Calculated properties

Q: What does HSE06 give for RbZn2(BO3)Cl2 [No. 155]?
A: The calculated band gap is 5.66 eV.
Measurements on it find an optical gap of 6.25 eV (UV absorption edge).

Q: What does PBEsol+DMFT at 600 K with a fixed double counting, paramagnetic give for ZrMn2 [P63/mmc] (double counting: fixed, kelvin: 600)?
A: The paramagnet's gap by DMFT is 0.0 eV, the mass enhancement by DMFT is 3.6, the electronic heat capacity coefficient γ by DMFT, per formula unit is 51.5 mJ/(mol K²), the paramagnet's largest lasting local moment along one axis by DMFT is 2.0 μB and the largest instantaneous local moment along one axis by DMFT is 2.83 μB.

Q: What does r2SCAN give for LiBa2Fe2N3 [No. 15]?
A: The volume is 17.2 Å³ per atom.

Task: estimate the r2SCAN result for KAuBi [No. 194].
Answer: largest atomic moment 0.11 μB, magnetisation 0.04 T, size of the spin polarisation at Fermi level 51 % and lead of parallel spins over the best other order 19.6 meV per magnetic atom

Q: What does PBE give for Ta4WRe5 [R-3m]?
A: The net moment is 0.00 μB per atom.

Q: What does r2SCAN+rVV10 give for CrNbO4 [I41md]?
A: The largest atomic moment is 2.36 μB, the magnetisation is 0.00 T and the lead of parallel spins over the best other order is -3 meV per magnetic atom.

Q: What does r2SCAN give for NaSbO3 [No. 62]?
A: The volume is 12.6 Å³ per atom.
As measured, it has a volume of 11.21 Å³/atom (diffraction).

Task: estimate the HSE06 result for CsBiHf2O6 [No. 25].
Answer: calculated least direct gap 5.06 eV

Q: What does r2SCAN+U+rVV10 give for Mn2CrBrCl5 [No. 8]?
A: The spin polarisation of a current along its best direction is 0.0 %, the largest altermagnetic splitting is 0.00 eV and the mean altermagnetic splitting is 0.000 eV.

Q: What does r2SCAN+rVV10 give for CoCl2 [P42/nmc]?
A: The density is 3.11 g/cm³, the energy above competing phases is 50 meV/atom and the cohesive energy is 3.56 eV/atom.
Measurements on CoCl2 (R-3m) find a cohesive energy of 3.42 eV per atom (heats of formation). Measurements on CoCl2 (hexagonal, R-3m) find a density of 3.356 g/cm³ (298 K).

Task: estimate the r2SCAN result for Hf2Zr2Ag5 [No. 139] (without spin polarization).
Answer: bulk modulus 109 GPa

Task: estimate the r2SCAN+rVV10 result for ZrTiSe4 [No. 10].
Answer: density 5.28 g/cm³, energy above competing phases 20 meV/atom and cohesive energy 5.03 eV/atom

Q: What does r2SCAN give for La4Ni3O9 [No. 71]?
A: The density is 7.09 g/cm³, the energy above competing phases is 53 meV/atom and the cohesive energy is 6.14 eV/atom.

Q: What does the Bethe-Salpeter equation (on r2SCAN's bands) give for Tl3TaS4 [No. 217]?
A: The binding energy of the lowest singlet exciton by the Bethe-Salpeter equation is 0.190 eV and the height of the lowest singlet exciton above the lowest triplet is 112.1 meV.

Task: estimate the PBE result for RbLaIrO6 [No. 216].
Answer: density 5.43 g/cm³, energy above competing phases 75 meV/atom, cohesive energy 4.92 eV/atom and states at Fermi level 0.51 per eV per atom

Q: What does r2SCAN give for Hg3MnSe4 [P-43m]?
A: The volume is 28.4 Å³ per atom.

Task: estimate the r2SCAN+rVV10 result for CdSnTeO6 [No. 149].
Answer: density 6.58 g/cm³, energy above competing phases 32 meV/atom and cohesive energy 4.20 eV/atom

Q: What does r2SCAN give for LaPdZn4Ga2 [No. 123]?
A: The volume is 18.6 Å³ per atom.

Q: What does r2SCAN give for LiLuSi2N4 [No. 7]?
A: The density is 5.51 g/cm³, the energy above competing phases is 55 meV/atom and the cohesive energy is 5.75 eV/atom.

Q: What does a learned potential, on a structure that the potential relaxed and DFT didn't give for Na8TiGe3O12 [No. 3]?
A: The volume by a learned potential, on a structure that it relaxed and DFT didn't is 10.44 Å³ per atom, the formation energy by a learned potential, on a structure that it relaxed and DFT didn't is -2.149 eV per atom and the energy above rivals by a learned potential, on a structure that it relaxed and DFT didn't is 71 meV per atom.

Task: estimate the r2SCAN result for YAcO2Cl2 [No. 51].
Answer: volume 19.5 Å³ per atom

Q: What does HSE06 give for Cs2InBSe5 [No. 9]?
A: The calculated least direct gap is 3.10 eV.

Q: What does HSE06 give for KCuWS4 [No. 82]?
A: The calculated band gap is 2.29 eV.

Task: estimate the r2SCAN result for Sc2TiAlC4 [No. 71].
Answer: net moment 0.00 μB per atom

Task: estimate the DD-r2SCANH with spin-orbit coupling result for Rb2PO3F [Pnma].
Answer: excess of the least direct gap over the band gap by DD-r2SCANH 0.00 eV

Q: What does HSE06 give for Sr2GaNbO6 [I4/m]?
A: The calculated band gap is 4.96 eV.
Measurements on it find a band gap of 3.8 eV (powder, diffuse reflectance).

Task: estimate the optB86b-vdW result for KYF4 [I41/amd].
Answer: net moment 0.00 μB per atom

Q: What does r2SCANh give for half-Heusler LiCaP [F-43m]?
A: The calculated band gap is 2.72 eV.

Q: What does r2SCAN give for SmFeC2 [No. 38] (remark: 4f moments left out)?
A: The net moment is 0.00 μB per atom.

Q: What does an optimally tuned hybrid (PBE-based) give for NaBaSb [No. 189]?
A: The tuned share of exact exchange at short range is 28.0 % and the spread of the Wannier function that it's tuned on is 4.43 Å².

Q: What does HSE06 give for Rb2Pb(SeO4)2 [R-3m]?
A: The calculated least direct gap is 5.68 eV.

Q: What does r2SCAN+rVV10 give for CsCl-type RbBr?
A: The volume is 33.9 Å³ per atom.
As measured, RbBr (Fm-3m) has a volume of 40.65 Å³/atom (diffraction).